DFT results

GeSe (germanium(II) selenide) [Cmcm, No. 63] | HSE06@PBE | computed direct gap Eg,dir: 1.149 eV; vs experiment: GeSe (orthorhombic layered, Pnma): smallest direct gap 1.21 eV (300 K, photoreflectance)
ordered HfTe0.5Se0.5S, sheet | rSCAN | computed direct gap Eg,dir: 1.012 eV
ZrSiO4 (zirconium(IV) silicate) [F-43m, No. 216], on the lattice of GeSiO4 | GGA-PBEsol | computed direct gap Eg,dir: 5.170 eV
Ge2N3Na [Cmc21, No. 36], -2.25% uniaxial strain along [010], other dimensions held | GGA-PBE | computed direct gap Eg,dir: 2.619 eV
ordered MoS0.5Se1.5, sheet | HSEsol | computed direct gap Eg,dir: 2.141 eV
CaH4Rb2 [I4/mmm, No. 139], -3% biaxial strain in the (110) plane | GGA-PBEsol | computed direct gap Eg,dir: 3.086 eV
ferroelectric orthorhombic zirconium(IV) oxide | GW (G₀W₀@PBE) | computed direct gap Eg,dir: 5.516 eV; vs experiment: ZrO2 (monoclinic, P21/c): smallest direct gap 5.3 eV (electron energy loss spectroscopy)
InGaN2 [P-4m2], -3% biaxial strain in the (001) plane, other dimensions held | GGA-PBE | computed direct gap Eg,dir: 0.442 eV; vs experiment: In0.5Ga0.5N (alloy, wurtzite, P63mc): band gap 1.75 eV (film, 295 K, optical absorption)
GeO6Si2 [C222, No. 21], +1.6% uniaxial strain along [100] | GLLB-SC | computed direct gap Eg,dir: 7.842 eV
zinc-blende SnC [F-43m], -1.6% uniaxial strain along [110] | PBEsol+D3(BJ) | computed direct gap Eg,dir: 0.853 eV
alpha-MgH2 [P42/mnm] | r²SCAN | computed direct gap Eg,dir: 5.266 eV
SiSe2 [P3121], +1% biaxial strain in the (0001) plane, other dimensions held | PBE0 | computed direct gap Eg,dir: 3.301 eV
ordered In0.75Ga0.25Te, sheet, +4.5% biaxial strain in its plane | HSE06@PBE | computed direct gap Eg,dir: 1.197 eV
CsICl2 (cesium dichloroiodate) [R-3m, No. 166] | LDA+SOC | computed direct gap Eg,dir: 2.224 eV
ordered Ge1.5Si1.5N4 [P-6, No. 174] | HSE03 | computed direct gap Eg,dir: 4.283 eV
GeZrO4 [P-4m2] | BLYP | computed direct gap Eg,dir: 0.569 eV
Ga3O6Sc [R3, No. 146], on the lattice of Ga3AlO6 | revPBE | computed direct gap Eg,dir: 3.759 eV
ordered Hf0.5Zr0.5O2 [Pc, No. 7] | LDA | computed direct gap Eg,dir: 4.066 eV
ordered Ge0.625Si0.375 [P3m1, No. 156] | RPBE | computed direct gap Eg,dir: 0.404 eV
YBiAl2O6 [I-42m] | HSE06@PBE | computed direct gap Eg,dir: 3.982 eV
MgSnO2 [P4/nmm] | vdW-DF-cx | computed direct gap Eg,dir: 1.669 eV
fluorite ceric oxide, -1% uniaxial strain along [110] | GGA-PBE | computed direct gap Eg,dir: 1.948 eV; vs experiment: unstrained CeO2 (cubic fluorite, Fm-3m): smallest direct gap 3.27 eV (powder, UV-vis absorption)
Ga2AlN3 [P3m1], -3% uniaxial strain along [11-20] | GGA-PBEsol | computed direct gap Eg,dir: 2.222 eV; vs experiment: Ga2AlN3 (alloy, P63mc): band gap 4.09 eV (film, photoluminescence peak)
Sn3SSe5 [P3m1], -4.5% uniaxial strain along [0001], other dimensions held | HSEsol | computed direct gap Eg,dir: 1.296 eV; vs experiment: unstrained Sn3SSe5 (alloy, P-3m1): optical gap 1.41 eV (300 K, piezoreflectance)